Crystal & Symmetry & System & Method & Remark & Volume [Å³/atom] & expt. \\
\hline
TaTi3Si4 & Pmmm, no. 47 & -2% uniaxial strain along [001] & PET-MAD-S 1.6 (machine-learned potential) & - & 15 & - \\
antifluorite Mg2Sn & Fm-3m, no. 225 & - & r2SCAN & - & 26 & volume = 25.73 Å³/atom (diffraction) \\
MgZn2O3 & P3m1, no. 156 & -2% biaxial strain in the (0001) plane & rigid-ion Morse (force field) & - & 12 & - \\
CsKTeCl6 & F-43m & -2% uniaxial strain along [110] & PET-MAD-S 1.6 (machine-learned potential) & - & 31 & - \\
ordered W0.5Mo0.5S2 & R3m, no. 160 & - & GFN1-xTB (tight binding) & doubtful: it relaxed to a cell whose proportions differ from the given one's by over 8% & 17 & - \\
FeIr3Ni2 & P3m1, no. 156 & - & PBE & - & 13 & - \\
IrNiGeSi & Pmc2_1, no. 26 & +3.6% uniaxial strain along [001] & PBEsol & - & 14 & - \\
TaWMo2Ge4Si4 & Imm2 & at 20 GPa & MACE-MPA-0 (machine-learned potential) & - & 14 & - \\
BaHgO2 & R-3m, no. 166 & - & r2SCAN+rVV10 & - & 23 & BaHgO2 (P6322): volume = 20.59 Å³/atom (diffraction) \\
TiHfCN & R3m, no. 160 & - & PBEsol & - & 11 & - \\
ordered Hf0.5Zr0.5VO4 & Pm, no. 6 & - & PET-OMat-S (machine-learned potential) & - & 19 & - \\
ordered Zr0.25Ti0.75O2 & C222, no. 21 & +2% uniaxial strain along [001] & MACE-MPA-0 (machine-learned potential) & - & 13 & - \\
ordered RuGe0.75Si0.25 & R3, no. 146 & - & r2SCAN & - & 14 & - \\
β-Si3N4 & - & -2.4% biaxial strain in the (0001) plane & MACE-MPA-0+D3(BJ) (machine-learned potential) & - & 10 & unstrained Si3N4 (P63/m): volume = 10.40 Å³/atom (295 K, diffraction) \\
LiInO2 & I41/amd & -1.2% biaxial strain in the (001) plane & AM05 & - & 11 & - \\
InBP2 & P3m1 & - & PBE & - & 18 & - \\